formula & symmetry & case & theory & remark & result & experiment \\
\hline
Hf2TaNbTi4O16 & Imm2 & - & HSE06 & - & largest atomic spin magnetic moment 0.537 Bohr magnetons & - \\
MnBi2Te4 & R-3m & - & LDA (VWN) & - & largest atomic spin magnetic moment 4.236 Bohr magnetons & ordered moment = 4.04 μB (for Mn, 10 K, neutron powder diffraction) \\
VF4 & P21/c & - & PBE+D3(BJ) & - & largest atomic spin magnetic moment 0.976 Bohr magnetons & - \\
InAs (indium arsenide) & - & V_{In}⁰ defect, 32-site supercell & HSE06+D3(BJ) & - & largest atomic spin magnetic moment 0.220 Bohr magnetons & - \\
FeF2 & P42/mnm & (001) surface, 7.1 Å film & PBE & not the ground state & largest atomic spin magnetic moment 3.730 Bohr magnetons; N(E) within ~0.2 eV of EF 0.351 states/eV per atom; spin polarization ratio near the Fermi energy -100 % & - \\
LiMnF3 (lithium manganese fluoride) & P6322, No. 182 & Cu_{i}⁰ defect, 30-site supercell & PBE & not the ground state; doubtful: differences from other cells or methods may come from unequal k-meshes, smearings or other settings & largest atomic spin magnetic moment 4.205 Bohr magnetons & - \\
CoNiBr4 (cobalt nickel bromide) & C2/m, No. 12 & 2D slab, 1 monolayer & rev-vdW-DF2 & - & largest atomic spin magnetic moment 2.375 Bohr magnetons & - \\
VNiSi & F-43m & (110) surface, 3.8 Å film & AM05 & - & largest atomic spin magnetic moment 1.042 Bohr magnetons & - \\
VNbO4 (vanadium niobium oxide) & I41md, No. 109 & - & r2SCAN & - & largest atomic spin magnetic moment 1.467 Bohr magnetons & - \\
Mn2Cu4SiGeS8 & Pm, No. 6 & - & RPBE & - & largest atomic spin magnetic moment 4.043 Bohr magnetons & - \\
TiRhCl6 (titanium rhodium chloride) & C2, No. 5 & 2D slab, 1 monolayer & PBE+D3(BJ) & doubtful: the cell's symmetry or starting geometry may have kept it from a lower structure & largest atomic spin magnetic moment 0.678 Bohr magnetons & - \\
CoF2 (cobalt fluoride) & P42/mnm, No. 136 & -1.6% biaxial strain in the (001) plane & PBE & - & largest atomic spin magnetic moment 2.796 Bohr magnetons & unstrained CoF2 (rutile, P42/mnm): ordered moment = 2.57 μB (powder, for Co, neutron diffraction) \\
CoNiF4 & Cmmm & (010) surface, 6.7 Å film & PBE & - & largest atomic spin magnetic moment 2.713 Bohr magnetons; N(E) within ~0.2 eV of EF 0.675 states/eV per atom; spin polarization ratio near the Fermi energy -100 % & - \\
MnCdBr2Cl2 & - & 2D slab & PBEsol & - & largest atomic spin magnetic moment 4.424 Bohr magnetons; mixing enthalpy ΔH_mix with respect to CdMnCl4 and CdMnBr4 in the same 2D structure -0.011 meV per atom & - \\
TiVO4 (titanium vanadium oxide) & Pmn21, No. 31 & (100)-oriented surface, 7.4 Å thick layer & PBE+U & - & largest atomic spin magnetic moment 1.495 Bohr magnetons & - \\
CaMnO3 & Pnma & - & PBEsol & not the ground state & largest atomic spin magnetic moment 2.382 Bohr magnetons & ordered moment = 2.6 μB (perovskite, for Mn, neutron diffraction) \\